DFT results

| Crystal | Symmetry | System | Functional | Remark | Result | measured |
|---|---|---|---|---|---|---|
| potassium tetracyanozincate | Fd$\bar{3}$m, cubic | - | PBE+D3 | - | E$_{form}$ -0.12 eV per atom | formation enthalpy = -100 kJ/mol, or -0.09422 eV/atom (298 K) |
| tetrahydroxydiboron | P2$_1$/c, monoclinic | - | revPBE+D3 | - | average volume per atom 9.1 A^3/atom | volume = 8.98 Å³/atom (273 K, diffraction) |
| hexagonal cadmium sulfide | - | - | HSE06+D3 | the highest polar mode's | Γ-point TO mode frequency 247 cm⁻¹ | zone-centre TO phonon = 6.9 THz |
| B$_3$NO$_{10}$Pb$_3$ | Pnma, orthorhombic | - | BEEF-vdW | - | calculated direct band gap 3.23 eV | - |
| beta-ferrous sulfate | - | - | revPBE | in its own antiferromagnetic order | magnetic moment 0.00 μB/atom | - |
| spinel mercury chromium sulfide | - | - | revTPSS | - | average volume per atom 19.4 A^3/atom | - |
| 3R-zirconium dichloride | - | - | optB88-vdW | - | lattice parameter along the a axis 3.402 Å; lattice parameter c 19.413 Å | a = 3.382, c = 19.378 Å (3-layer polytype, single crystal, single-crystal X-ray diffraction) |
| antifluorite potassium telluride | - | - | BEEF-vdW | - | calculated electronic band gap 2.07 eV | - |
| zircon-type ZrSiO$_4$ | - | - | GGA-PBE | - | stiffness matrix element C33 440 GPa; stiffness matrix element C44 99.5 GPa; stiffness matrix element C66 46.8 GPa | C33 = 489.6 GPa (zircon), C44 = 113.6 GPa (zircon), C66 = 48.3 GPa (zircon, single crystal, 298 K, nonmetamict) |
| V | Im-3m | - | revPBE+D3 | - | average volume per atom 12.5 A^3/atom | volume = 13.83 Å³/atom (diffraction) |
| O$_{11}$Pb$_2$Se$_2$V$_2$ | P$\bar{1}$, triclinic | - | optB86b-vdW | - | E$_{form}$ -1.69 eV per atom | - |
| A15 V3Ge | Pm-3n | - | optB88-vdW | - | rigidity modulus μ of the isotropic aggregate 39.9 GPa; orientation-averaged Young's modulus 112 GPa; Poisson's ratio of a randomly oriented polycrystal 0.400; stiffness matrix element C11 236 GPa; stiffness matrix element C12 162 GPa; stiffness matrix element C13 162 GPa | C11 = 296.6 GPa (single crystal, 300 K, ultrasonic pulse technique), C12 = 108.2 GPa (A15, single crystal, 298 K) |
| NiNb2O6 | Pbcn | - | r2SCAN+D4 | - | E$_{form}$ -2.60 eV per atom | - |
| 211 MAX phase AlCTa$_2$ | - | - | OFR2 | the same as without the splitting, since it is a metal in OFR2 | maximum Gamma-point phonon wavenumber with the LO-TO correction 663 cm⁻¹ | - |
| half-Heusler NiSbTi | - | - | PBE0 | - | lattice parameter along the a axis 5.935 Å | a = 5.878 Å (diffraction) |
| BFeO$_4$Pb | Pnma, orthorhombic | - | r2SCAN+U, corrected for spin-orbit coupling | - | E$_{form}$ -1.95 eV per atom | - |
| rocksalt vanadium nitride | - | - | vdW-DF2 | in its own antiferromagnetic order | magnetic moment 0.00 μB/atom | - |
| spinel zinc chromite | - | - | r2SCAN+D4 | - | lattice parameter along the a axis 8.300 Å | a = 8.322 Å (cubic spinel, 59.3 K, synchrotron X-ray powder diffraction) |
| neodymium(III) telluride | Pnma, orthorhombic | - | revPBE | - | average volume per atom 33.8 A^3/atom | volume = 31.72 Å³/atom (153 K, diffraction) |
| NbIr | P4/mmm | - | r2SCAN+D4 | - | lattice parameter along the a axis 2.855 Å; lattice parameter c 3.858 Å | a = 2.848, c = 3.863 Å (diffraction) |
| CsB3O5 | P212121 | on the r2SCAN structure | HSE | - | calculated electronic band gap 7.22 eV | optical gap = 7.42 eV (absorption edge) |
| rocksalt strontium sulfide | Fm$\bar{3}$m, cubic | - | GGA-PBEsol | - | average volume per atom 26.6 A^3/atom | volume = 27.27 Å³/atom (diffraction) |
| epsilon-FeSi | P213 | - | BEEF-vdW, with its ensemble's spread | - | E$_{form}$ -0.44 eV per atom | formation enthalpy = -78.8 kJ/mol (298.15 K) |
| β-K2SO4-type barium orthosilicate | - | - | SCAN | - | lattice parameter along the a axis 7.514 Å; b-axis lattice constant 5.789 Å; lattice parameter c 10.263 Å | a = 7.507, b = 5.811, c = 10.22 Å (powder XRD, on the paper's own axes) |